KSbF6 (P42/mcm): calculated and measured properties

Lattice constant c: calculated: PBEsol 9.818 Å | lab: 10.07 Å (single crystal, single-crystal X-ray diffraction)
Lattice constant a: calculated: PBEsol 5.246 Å | lab: 5.16 Å (single crystal, single-crystal X-ray diffraction)